| Formula | Symmetry | expt. | Theory | Result |
|---|---|---|---|---|
| intermetallic Au3In | Pmmn, #59 | volume 17.98 Å³/atom (diffraction) | r²SCAN | volume 18.4 Å³/atom |
| CaAu2O4 (calcium gold oxide) | I4_1/a, #88 | - | r2SCAN, from the elastic constants | longitudinal sound speed of a polycrystal 4.51 km/s; shear sound speed of a polycrystal 2.42 km/s; Debye temperature from the elastic constants 339 K |
| TaWSe4 (tantalum tungsten selenide) | P-6m2, #187 | - | r2SCAN, from the optical spectrum | plasma energy of the free electrons 2.05 eV |
| chalcopyrite ZnSnP2 | I-42d, #122 | - | r²SCAN | lattice thermal conductivity in its best direction at 300 K by the Boltzmann equation in r2SCAN 38.85 W/(m K) |